First-principles data

TiMoSeS (P3m1, #156), -1.5% uniaxial deformation along [11-20]
functional: GGA-PBEsol
lattice constant a: 3.257 Å
cell length c: 6.626 Å
mass density: 7.019 g/cc
nearest-neighbor distance averaged over all atoms: 2.453 Å
minimum distance from Mo to its nearest neighbors: 2.435 Å
maximum distance from Mo to its first-shell neighbors: 2.606 Å

K2NaGaAs2 (Ibam, #72)
functional: GGA-PBEsol
remark: doubtful
ε∞ (isotropic average): 7.827
directionally averaged long-wavelength refractive index: 2.798

SnOS (P4/nmm, #129)
functional: GGA-PBEsol
remark: without LO-TO splitting
highest-frequency Γ mode without LO–TO splitting: 599 1/cm

Cd3Se2Te (P3m1, #156), +3% biaxial strain in (0001), no Poisson relaxation
functional: r²SCAN
nearest-neighbor distance averaged over all atoms: 2.724 Å
minimum distance from Cd to its nearest neighbors: 2.686 Å
maximum distance from Cd to its first-shell neighbors: 2.874 Å

BaZnOS (Cmcm), -3% uniaxial strain along [100]
functional: r²SCAN
calculated bandgap energy: 2.72 eV
experimental value: unstrained BaZnOS (Cmcm): optical gap = 3.9 eV (give or take 0.3, at an unstated temperature, by diffuse-reflectance spectroscopy)

Mn2FeCo9 (P4/mmm, #123)
functional: WC
remark: doubtful: it includes the strain energy of another functional's geometry
formation enthalpy: 0.08 eV per atom

Li2TaSbO6 (R3, #146), (0001)-plane biaxial strain: -0.5%
functional: DFT-LDA
strain perpendicular to the (0001) plane: 0.351 %

CoFe (R-3m)
functional: SCAN
near-Fermi-level density of states (DOS, window half-width ≈ 0.2 eV): 0.717 states/eV per atom
average vF: 3.764 10⁵ m/s
spin polarisation near the Fermi level: -63.49 %
largest local spin magnetic moment μ_spin: 2.718 μ_B
experimental value: CoFe (ordered CsCl type, Pm-3m): ordered moment = 3.05 μB (for Fe, approximate)

cubic CdS (F-43m, #216), (111)-plane biaxial strain: -0.75%
functional: GGA-PBEsol
remark: doubtful
static dielectric constant ε0: 9.8
experimental value: unstrained CdS (P63mc): static permittivity = 10

Au2Cu (P-3m1, #164), (0001)-plane biaxial strain: +1.5%
functional: r²SCAN+D4
near-Fermi-level density of states (DOS, window half-width ≈ 0.2 eV): 0.273 states/eV per atom
average vF: 11.98 10⁵ m/s

Sr2ScNbO6 (P4/mmm, #123)
functional: HSE03
calculated direct band gap: 2.050 eV

orthorhombic ZnSiN2 (Pna21), at 20 GPa
functional: DFT-LDA
electron band mass: 0.40 m_e

InGaN2 (P-4m2, #115)
functional: PBE+D3
cell volume per atom: 13.7 Å³/atom

brannerite-type ZnV2O6, -3.6% uniaxial deformation along [010]
functional: r²SCAN
calculated direct band gap: 2.666 eV
experimental value: unstrained ZnV2O6 (C2/m): smallest direct gap = 2.6 eV (powder, diffuse reflectance)

AgScV2O6 (P4/mmm, #123)
functional: PET-OMat-S (machine-learned potential)
cell volume per atom: 11.1 Å³/atom

NdRu3Si2 (P6/mmm)
functional: RPBE
remark: 4f levels left out
calculated bandgap energy: 0.00 eV